1. TiCuIn (space group P6₃/mmc): LDA volume 15.6 Å³/atom
2. VCrNi₈ (space group P4/m), (001) in-plane biaxial strain of +2.4%: optB88-vdW volume 11.1 Å³/atom
3. B2 PdCu, (111) in-plane biaxial strain of -1%: PET-OMAD-S (machine-learned potential) volume 12.8 Å³/atom; vs measured: unstrained PdCu (Pm-3m): volume 13.34 Å³/atom (diffraction)
4. rock-salt PbSe (space group Fm3̄m), uniaxial strain ∥ [111]: -1.2%: HSE06 volume 29.3 Å³/atom; vs measured: unstrained PbSe (Fm-3m): volume 28.45 Å³/atom (120 K, diffraction)
5. LiCuH (space group P4/mmm): LDA volume 8.9 Å³/atom
6. cubic LaFeO₃: r2SCAN volume 11.8 Å³/atom; vs measured: LaFeO3 (Pnma): volume 12.10 Å³/atom (50 K, diffraction)
7. ScMgPt₂Al (space group I4̄m2): r²SCAN+SOC volume 17.8 Å³/atom
8. NbVN (space group P31m): r2SCAN volume 11.9 Å³/atom